compound & symmetry & system & lab value & functional & remark & result \\
\hline
AgAu3Cu2 & P4/mmm & - & - & HSE06 & - & volume 15.7 Å³ per atom \\
ordered Sn0.5Si0.5O2 & I-4 & - & - & r²SCAN & - & volume 17.8 Å³ per atom \\
BeMg2ZnS4 & P-42m & - & - & PBEsol & - & transverse speed of sound in a polycrystal 3.197 km/s; elastic Debye temperature 397.3 K \\
AlBeScSe4 & I-4 & - & - & r²SCAN & doubtful & hole mass (harmonic mean over directions) 3.298 m_e \\
Mo3Nb & Cmcm & - & - & r2SCAN+D3(BJ)-ATM+SOC & - & volume 16.0 Å³ per atom \\
Cs2Te & Fm-3m & - & - & HSE06 & - & volume 60.0 Å³ per atom \\
ordered Al0.5In0.5O & I4mm & uniaxial strain ∥ [110]: +1% & - & r2SCAN+D4 & without LO-TO splitting & highest zone-center phonon 637 cm⁻¹ \\
ordered PbSbO2Br0.5Cl0.5 & Amm2 & - & - & r²SCAN & - & mean electronic relative permittivity 5.364; long-wavelength refractive index (mean over directions) 2.316 \\
CuMg2Sn & P4/mmm & - & - & HSE06 & doubtful: it relaxed to a cell whose proportions differ from the given one's by over 8% & elastic constant C44 21.92 GPa \\
LuNaO2 & P63/mmc & uniaxial strain ∥ [1-100]: -1% & - & r²SCAN & - & static dielectric constant 13.5 \\
B2CoFe & Amm2 & - & - & PBEsol & - & lowest optical phonon at the zone centre (negative if imaginary) 208.8 cm⁻¹ \\
Si2Se3S & C2 & - & - & r²SCAN & - & mean distance from S to its 2 nearest neighbours 2.147 Å; mean distance from Se to its 2 nearest neighbours 2.285 Å \\
MnGa4 & Im-3m & - & - & PBEsol & - & volume 16.8 Å³ per atom \\
L12 Fe3Pt & Pm-3m & - & ordered moment 2.7 μB (ordered fcc, for Fe) & HSE06 & - & largest spin moment on one atom 3.314 μB \\
CuAlSe2 & P42/m & - & CuAlSe2 (I-42d): volume 21.54 Å³/atom (diffraction) & r2SCAN+D3(BJ) & - & volume 24.9 Å³ per atom \\
HfPt3Se10Sn & P3m1 & pressure: 1.5 GPa & - & HISS & - & calculated band gap 0.00 eV \\
BeCdTe4Zn2 & Cm & - & - & HSE06 & - & calculated band gap 2.27 eV \\
Sn4Se3Te & R-3m & +1.5% biaxial strain in the (0001) plane & - & PET-OMat-S (machine-learned potential) & - & lowest optical phonon at the zone centre (negative if imaginary) -48.85 cm⁻¹ \\
Al2MnV & F-43m & - & - & r²SCAN & - & lattice constant a 5.877 Å; density 5.229 g/cm³; mean distance to the nearest neighbour 2.545 Å \\
Ac3H3Li2NaSb3 & R3 & - & - & PBEsol & doubtful & mean electronic relative permittivity 11.99; long-wavelength refractive index (mean over directions) 3.462 \\
ordered In0.5Ga0.5Se & P3m1 & pressure: 0.5 GPa & - & PET-MAD-S 1.6+D3(BJ) (machine-learned potential) & - & volume 26.3 Å³ per atom \\
PdSr2 & I4/mmm & - & - & HSE06 & doubtful & density of states within about 0.2 eV of the Fermi level 0.523 states/eV per atom; mean Fermi velocity 4.951 10⁵ m/s \\
rock-salt InSe & Fm-3m & +3% uniaxial strain along [001] & unstrained InSe (gamma (layered), R3m): highest zone-centre phonon 227 cm⁻¹ (Raman) & PBEsol & without LO-TO splitting & highest zone-center phonon 115 cm⁻¹ \\
Nowotny–Juza LiNZn & - & uniaxial strain ∥ [111]: +1% & unstrained LiNZn (F-43m): band gap 1.98 eV (photoacoustic spectroscopy) & SCAN & - & calculated smallest direct gap 0.985 eV \\